DFT results

CaFeSi2O6 in C2/c
functional: r²SCAN+U
lattice parameter a: 9.850 Å
lattice constant b: 9.031 Å
lattice constant c: 5.256 Å
∠(a, c): 104.67 degrees
measured: a = 9.845, b = 9.029, c = 5.245 Å (single crystal, 298 K, single-crystal X-ray diffraction, on the paper's own axes)

ferberite (FeWO₄)
functional: r²SCAN+U
lattice parameter a: 4.763 Å
lattice constant b: 5.686 Å
lattice constant c: 4.995 Å
∠(a, c): 90.16 degrees
measured: a = 4.742, b = 5.716, c = 4.971 Å (single crystal, 300 K, single-crystal XRD, on the paper's own axes)

HT-LiCoO₂
functional: r²SCAN0
lattice parameter a: 2.781 Å
lattice constant c: 13.934 Å
measured: a = 2.81, c = 14.072 Å (powder, annealed at 900 C with 0.3 wt% MgCO3, Mg near surface, XRD)

PbB4O7 in Pmn21
functional: B3LYP
lattice parameter a: 10.962 Å
lattice constant b: 4.493 Å
lattice constant c: 4.284 Å
measured: a = 10.86, b = 4.463, c = 4.251 Å (293 K, diffraction, on the paper's own axes)